Q: What does DFT (r2SCAN) give for Pt2Si (space group I4/mmm)?
A: The formation energy is -0.8 eV per atom.
Experimentally, it has a formation enthalpy of -190 kJ/mol (298.15 K, calorimetry).

Q: What does rev-vdW-DF2 give for LiHfS2 (space group P63/mmc)?
A: The formation energy is -1.6 eV per atom.

Task: estimate the DFT (r2SCAN) result for Na₂Sr₂N (sodium strontium nitride) (space group P3̄m1).
Answer: formation energy -0.4 eV per atom

Task: estimate the DFT (r2SCAN) result for Ca₄YScN₄ (calcium yttrium scandium nitride) (space group P3̄m1).
Answer: formation energy -1.3 eV per atom

Q: What does r2SCAN+U give for Mn3Au4O8 (space group P41212)?
A: The formation energy is -1.0 eV per atom.

Task: estimate the r2SCAN+rVV10 result for AsSi₂ (space group R3̄m).
Answer: formation energy 0.0 eV per atom

Task: estimate the r2SCAN+D4 result for HfI (hafnium iodide) (space group P4/nmm).
Answer: formation energy -0.3 eV per atom

Task: estimate the DFT (r2SCAN) result for AlMoO₃ (aluminum molybdenum oxide) (space group P3̄1m).
Answer: formation energy -2.3 eV per atom

Q: What does DFT (r2SCAN) give for intermetallic Re₇Ir (space group Pmma)?
A: The formation energy is -0.1 eV per atom.

Q: What does DFT (r2SCAN) give for Hg₂Se₄Si (space group P4̄2m)?
A: The formation energy is -0.4 eV per atom.

Q: What does DFT (r2SCAN) give for GeSiO4 (space group P3121)?
A: The formation energy is -2.4 eV per atom.

Task: estimate the r2SCAN+rVV10 result for Cl₄Mg₂S₂Sn (space group P3̄m1).
Answer: formation energy -1.7 eV per atom

Q: What does DFT (r2SCAN) give for ZnCo2O4 (space group P4122)?
A: The formation energy is -1.3 eV per atom.

Q: What does DFT (r2SCAN) give for CsO₃Sb (space group R3̄)?
A: The formation energy is -1.7 eV per atom.

Task: estimate the r2SCAN+U result for UWO₆ (uranium tungsten oxide) (space group P1).
Answer: formation energy -2.7 eV per atom

Q: What does r2SCAN+U give for BeWO₄ (beryllium tungsten oxide) (space group I4₁/amd)?
A: The formation energy is -2.4 eV per atom.

Task: estimate the vdW-DF-cx result for Ge2Se3 (space group P-3m1).
Answer: formation energy -0.2 eV per atom

Q: What does r2SCAN+rVV10 give for Ba₈PtHf₇O₂₄ (barium platinum hafnium oxide) (space group P3̄m1)?
A: The formation energy is -3.5 eV per atom.

Task: estimate the r2SCAN+rVV10 result for AlNbO₃ (aluminum niobium oxide) (space group P6̄m2).
Answer: formation energy -3.0 eV per atom

Q: What does r2SCANh give for Ca4GeTe5 (space group R-3m)?
A: The formation energy is -1.5 eV per atom.

Task: estimate the DFT (r2SCAN) result for Fe₇O₁₂ (iron oxide) (space group Im3̄).
Answer: formation energy -1.4 eV per atom

Task: estimate the DFT (r2SCAN) result for LiMnFeSiN4 (space group I-4).
Answer: formation energy -0.6 eV per atom

Q: What does HSE06+D3 give for Ge₂N₄Zr (space group R3̄m)?
A: The formation energy is -0.6 eV per atom.

Q: What does DFT (r2SCAN) give for Li₃Sn₃Ge₂ (lithium tin germanide) (space group P6₃/mcm)?
A: The formation energy is 0.0 eV per atom.

Q: What does DFT (r2SCAN) give for intermetallic MnAl₆ (space group Cmcm)?
A: The formation energy is -0.1 eV per atom.
Experimentally, it has a formation enthalpy of -21.6 kcal/mol, or -0.134 eV/atom (298 K).

Q: What does r2SCAN+U give for Bi₂MnO₄ (bismuth manganese oxide) (space group P4/ncc)?
A: The formation energy is -1.5 eV per atom.

Task: estimate the r2SCAN+U result for CuScO₃ (copper scandium oxide) (space group Pnma).
Answer: formation energy -2.2 eV per atom

Q: What does HSEsol give for InGaO₂ (indium gallium oxide) (space group Ima2)?
A: The formation energy is -1.4 eV per atom.

Q: What does r2SCAN+rVV10 give for HgS (space group I41/acd)?
A: The formation energy is -0.2 eV per atom.
As measured, HgS (α, P3121) has a formation enthalpy of -58 kJ/mol.

Q: What does r2SCAN+rVV10 give for HgLi₂Se₄Si (space group I4̄2m)?
A: The formation energy is -0.8 eV per atom.

Q: What does DFT (r2SCAN) give for AlN₄PSi (space group R3̄)?
A: The formation energy is -1.1 eV per atom.

Q: What does r2SCAN+rVV10 give for F₁₁Ga₃N₂O₂ (space group P2₁/c)?
A: The formation energy is -2.1 eV per atom.